Computed values

Compound & Symmetry & Functional & Cell volume per atom [Å³ per atom] & measured \\
\hline
monoclinic Er2BaSi3O10 & P21/m, #11 & r²SCAN & 13.3 & volume 13.44 Å³/atom (diffraction) \\
orthorhombic CsBaSb (cesium barium antimonide) & Pnma, #62 & r²SCAN+rVV10 & 47.2 & - \\
Rb2MgGeCl6 & P21 & r²SCAN+rVV10 & 26.5 & - \\
rhombohedral Tl6UO12 (thallium uranium oxide) & R-3, #148 & r²SCAN & 14.2 & - \\